First-principles data

PBE0@PBE predicts that monoclinic ordered Ge1.5Si1.5N4 (space group C2) ((010) plane strained biaxially by +2%, remaining dimensions unchanged) has a calculated energy gap of 4.73 eV. DFT-PBE predicts that monoclinic ordered Cd0.5Zn0.5WO4 (space group P2) (+1.5% shear, axes [001] and [010]) has a calculated energy gap of 2.89 eV. DFT-PBE predicts that monoclinic HfMo3N4 (space group P2/m) (+2.25% shear, axes [001] and [010]) has a calculated energy gap of 0.00 eV. When unstrained Mo2GaC (MAX phase, P63/mmc) is measured, the band gap is 0 eV (a metal, no gap). WC predicts that Mo2GaC MAX phase (space group P63/mmc) (-0.75% biaxial strain in the (0001) plane) has a calculated energy gap of 0.00 eV. Experimentally, GaAlO3 (alloy, R-3c) has a band gap of 6.45 eV (film, XPS energy-loss onset). PBE0@PBE gives monoclinic GaAlO3 (space group Cm) ((100) plane strained biaxially by -2.25%, remaining dimensions unchanged) a calculated energy gap of 6.11 eV. HSEsol predicts that tetragonal ordered Hf0.5Ti0.5SiO4 (space group I-4m2) (-1.2% equibiaxial strain in (001)) has a calculated energy gap of 4.13 eV. LAK predicts that tetragonal CuIn4 (space group I4/mmm) has a calculated energy gap of 0.00 eV. PBE+D3 predicts that SrCd2As2 (space group P-3m1) (+2.4% biaxial strain in the (0001) plane) has a calculated energy gap of 0.16 eV. DFT-r2SCAN gives Ag2AlInTe4 (space group I-4) (+1.6% biaxial strain in the (001) plane) a calculated energy gap of 1.02 eV. DFT-PBEsol gives rhombohedral ordered NaTa0.5Nb0.5O3 (space group R3) (+1.5% shear, axes [1-100] and [0001]) (remark: doubtful: the k-points may have missed a band edge, or a crossing of bands) a calculated energy gap of 4.29 eV. DFT-r2SCAN predicts that tetragonal LaNi2PbSi (space group I4mm) has a calculated energy gap of 0.00 eV. As measured, Hf0.5Ti0.5O2 (orthorhombic, Pbcn) has an optical gap of 3.42 eV (film, as deposited, indirect allowed transition, XPS Hf:Ti 0.48:0.52, optical absorption). DFT-PBE predicts that monoclinic ordered Hf0.5Ti0.5O2 (space group P2/c) has a calculated energy gap of 3.16 eV.